At the HSE06 level, Hg4SiS6 (space group Cc) shows a ΔH$_f$ of -0.38 eV per atom.
At the r²SCAN, for the best-conducting or the mean polarisation level, L12 ZrPt3 (space group Pm-3m) (remark: above a zero of ε1 at 0.39 eV that is too damped to count) shows an energy of the lowest-lying plasmon mode for the most conducting or the mean polarization of 12.85 eV.
According to r2SCAN, rutile (titanium(IV) oxide) has an optical permittivity ε$_{opt}$ of 7.00, a lowest optical phonon frequency at Γ of 75 cm^-1 and a maximum zone-center phonon frequency with LO-TO splitting of 811 cm^-1. Measurements on TiO2 (P42/mnm) find an electronic permittivity of 7.37 (rutile, weighted mean over directions).
According to r²SCAN+rVV10, CuSe2Cl (space group P21/c) has an effective mass of electrons of 0.94 m₀.
According to r2SCAN, LiMg2In2 (space group C2/m) has a volume per atom of 21.8 Å^3/atom.
According to HSE06, Ge$_2$I$_5$Tl (space group I4/mcm) has a calculated lowest direct bandgap of 1.83 eV.
According to r²SCAN+rVV10, La2AcCd (space group P4/mmm) has a net magnetic moment μ of 0.00 Bohr magnetons per atom.
According to r2SCAN, PtAlO2 (space group R-3m) has a phonon-limited resistivity at 300 K along the most conductive direction (r2SCAN) of 3.18 uOhm cm, a resistivity ratio of the least conductive to the most conductive direction at the r2SCAN level of 150.51, a Ziman resistivity ρ$_e$-ph at T = 77 K (r²SCAN) of 0.82 uOhm cm, a temperature coefficient of the phonon-limited resistivity at 300 K in r2SCAN of 0.363 % per K, a Drude scattering time τ at 300 K of 43.8 fs and a r2SCAN plasma frequency of 4.85 eV.
According to r2SCAN, MgZnSi2O6 (space group C2/c) has an effective mass of electrons of 0.48 m₀.
According to r2SCAN, HgWO$_4$ (mercuric tungstate) (space group C2/c) has a net magnetic moment μ of 0.00 Bohr magnetons per atom.
At the r²SCAN+rVV10 level, Li2SeCl6 (space group P-31m) shows a ΔH$_f$ of -1.14 eV per atom.
According to PBE, B$_4$Re$_2$V (space group Immm) has a transport spin polarisation P$_t$ (negative for minority spin) of 0.0 %.
At the r2SCAN level, PrRh2Si2 (space group I4/mmm) shows a ΔH$_f$ of -1.14 eV per atom.
According to r2SCAN, In$_2$Sn$_3$Te$_4$ (space group P-3m1) has a calculated density of 6.30 g/cm^3, an energy relative to competing phases of 59 meV/atom, a crystal binding energy relative to isolated atoms of 2.90 eV per atom and a Fermi-level density of states of 0.04 per eV per atom.
At the a Pourbaix diagram (r²SCAN, with tabulated energies of ions and oxides) level, half-Heusler MgPtSb (space group F-43m) (pH: 7) shows a Pourbaix decomposition energy at pH 7 and 1.23 V of 3.34 eV per atom, an atomic fraction lost to dissolution or gas evolution at pH 7 and 1.23 V (excluding O and H) of 17 % and a PBR based on oxygen-containing solid products (pH 7, 1.23 V) of 1.3.
At the DD-r²SCANH with spin-orbit coupling level, CaCu$_2$S$_2$ (space group P-3m1) shows a DD-r2SCANH minimum direct gap minus fundamental gap of 0.00 eV.